r²SCAN gives Na2ZnPtO4 (P2/c) (temperature: 300) a r2SCAN-BTE phonon thermal conductivity at 300 K, maximised over all directions of 9.56 W/(m K), a κL (avg., isotopically pure, 300 K, r2SCAN-BTE) of 6.52 W/(m K), a four-phonon scattering fraction for heat-carrying modes at 300 K from the Boltzmann transport equation with r2SCAN of 7.1 %, a phonon mean free path at 50% cumulative lattice thermal conductivity at 300 K (BTE, r2SCAN) of 28.9 nm, an a-axis lattice thermal conductivity at 300 K (r2SCAN, phonon BTE) of 5.01 W/(m K) and a b-axis lattice thermal conductivity at 300 K from the Boltzmann transport equation with r2SCAN of 5.49 W/(m K). r²SCAN gives Sr2LuPaO6 (P21/c) an average volume per atom of 15 Å^3/atom. r2SCAN, harmonic gives In2Sr2O5 (Pbcm, no. 57) a r2SCAN wavenumber of the lowest Γ-point optical phonon (negative when imaginary) of -20 1/cm, a highest q = 0 phonon frequency from the analytic part of the r2SCAN dynamical matrix of 605 1/cm, a lowest cell-doubling phonon frequency (r2SCAN, negative if imaginary) of -19 1/cm, a softest unstable phonon frequency calculated with the r2SCAN functional (negative, or 0 if there is none) of -20 1/cm and a highest r2SCAN phonon frequency of 624 1/cm. HSE06, of the electrons alone, at long wavelengths gives beta-magnesium molybdate a birefringence of 0.023 and an index of refraction of 1.742. In experiments on it, the refractive index is 1.84 (powder, at 589 nm, greatest principal value, grain immersion in white light). a thermal average over PBEsol's bands (fitted to HSE06's, with spin-orbit coupling) gives Al2Mg2Se4S (P3m1, no. 156) (carriers: holes) a hole transport effective mass m*σ from HSE06 bands of 0.895 m_e. HSE06, on the structure from r2SCAN+U gives Sn4Cu3CaO12 (Im-3, no. 204) an ε∞ of 4.24. derived from AMSET without the carriers' screening of phonons (r2SCAN's bands fitted to HSE06's, with spin-orbit coupling), and from the phonons' Boltzmann equation (r2SCAN) gives ordered SrSe0.5S0.5 (R-3m, no. 166) a maximum p-type thermoelectric figure of merit at 600 K (κL scaled from 300 K) of 0.053. r²SCAN predicts that CsPN2 (Cmce, no. 64) has an E_form of -0.7 eV/atom. HSE06 gives IrMnCl6 (C2, no. 5) a calculated Eg (direct) of 0.59 eV. r2SCAN+rVV10 gives CsHS3 (P21, no. 4) a total magnetic moment per atom of 0.0 Bohr magnetons per atom. r²SCAN predicts that GaTi2N MAX phase has a median-to-maximum ratio of the plasma frequencies along the three principal axes of 1, an integrated solar absorptance A_sol of an optically flat surface of 45 %, a visible light transmittance of a film 10 nm thick of 19 %, a −Re(ε)/Im(ε) at a wavelength of 633 nm of 0.00, an optical reflectivity at a wavelength of 633 nm of 51 % and a difference in %R between polarizations (λ = 633 nm) of 6 points. r²SCAN gives In3Nb12Ta (Fm-3, no. 202) an E_form of -0.1 eV/atom. r²SCAN predicts that CuPtHf2 (Fm-3m, no. 225) has a bulk modulus B of 167 GPa. phonons alone in r2SCAN, at 300 K gives Zr2Hf2C3 (C2/c, no. 15) an electron MFP at 300 K from r²SCAN of 11.3 nm. r2SCAN+rVV10 with the gap of HSE06, with independent particles predicts that ScSbS3 (Pnma, no. 62) has a n_max at 1550 nm of 2.97. r²SCAN gives ZnTi3N (Cmcm, no. 63) an electrical resistivity due to phonon scattering at 300 K in the direction of highest conductivity (r²SCAN plus any spin-orbit coupling correction) of 23.83 μΩ·cm. linear response in r2SCAN gives Ho2NiSi (Amm2) (spin-orbit: if heavy) a λep of 0.37. r²SCAN gives Zr4AlC3 (P63/mmc) an E_form of -0.9 eV/atom. HSE06 predicts that SnCdAg2Se3S (Cm, no. 8) has a highest Γ-point phonon frequency without LO–TO splitting (HSE06) of 323 1/cm, an IR intensity of the strongest mode (HSE06) of 308 km/mol per formula unit, a volume-normalised total infrared band strength at the HSE06 level of 6.15 km/mol per Å³, a strongest IR line intensity normalized to the sum of all IR intensities, calculated with HSE06 of 23 % and a wavenumber of the most intense infrared band calculated with HSE06 of 323 1/cm. r²SCAN predicts that Co8FeZr3 (P-4m2, no. 115) has a rigidity modulus of 72 GPa and a Young's modulus of 189 GPa. the bands' velocities (r2SCAN, with PBEsol's spin-orbit correction) gives Sn2PdCa (Cmcm, no. 63) a r2SCAN plasma frequency of 4.65 eV. optB86b-vdW predicts that Pt3Sb2 (Ibam, no. 72) has a total magnetic moment per atom of 0.0 Bohr magnetons per atom. r²SCAN gives Bi6VO12 (R-3) a mass per unit volume of 8.90 g cm⁻³, an energy relative to competing phases of 103 meV/atom, an atomisation energy per atom of 4.19 eV/atom and an electronic density of states at the Fermi level N(EF) of 0.43 per eV per atom. r²SCAN gives GaMg2AgTe4 (I-42m, no. 121) an E_form of -0.7 eV/atom. r²SCAN gives half-Heusler BiNiDy an average volume per atom of 22 Å^3/atom. r2SCANh predicts that InBiTe (Pnma, no. 62) has a total magnetic moment per atom of 0.0 Bohr magnetons per atom. r²SCAN gives Ti10Ge3As3 (P-62m, no. 189) a mass per unit volume of 6.01 g cm⁻³, an energy relative to competing phases of 14 meV/atom, an atomisation energy per atom of 5.06 eV/atom and an electronic density of states at the Fermi level N(EF) of 0.68 per eV per atom. r2SCAN+rVV10 predicts that LaNbGe3 (P63/mmc) has a mean imaginary relative permittivity ε″ due to interband transitions in the 800–2500 nm range of 20.8, a mean absorption cross section per unit volume of a small sphere in water at wavelengths from 700 to 1350 nm of 4.3 μm² per μm³ and a mean absorption cross section per unit volume of a small sphere in water at wavelengths from 400 to 700 nm of 9.0 μm² per μm³. r2SCAN+rVV10 gives ordered In1.5Ga0.5O3 (Ia-3, no. 206) a mass per unit volume of 6.97 g cm⁻³, an energy relative to competing phases of 38 meV/atom and an atomisation energy per atom of 4.74 eV/atom. perturbation theory (r2SCAN) predicts that Cu2BeSnS4 (I-4) (temperature: 600, bands: hse06, carriers: holes, doping: 19) has an AMSET input high-frequency relative permittivity of 8.4. r²SCAN predicts that CaYAlO4 (calcium yttrium aluminate) (I4mm, no. 107) has an optical dielectric constant calculated with r2SCAN of 3.82. r²SCAN predicts that AlMn5 (C2/m, no. 12) (wavelength: 633, thickness: 10) has a mean absorption cross section per unit volume of a small sphere in water at wavelengths from 400 to 700 nm of 17.7 μm² per μm³, a mean absorption cross section per unit volume of a small sphere in water at wavelengths from 700 to 1350 nm of 6.6 μm² per μm³ and a mean imaginary relative permittivity ε″ due to interband transitions in the 800–2500 nm range of 34.9.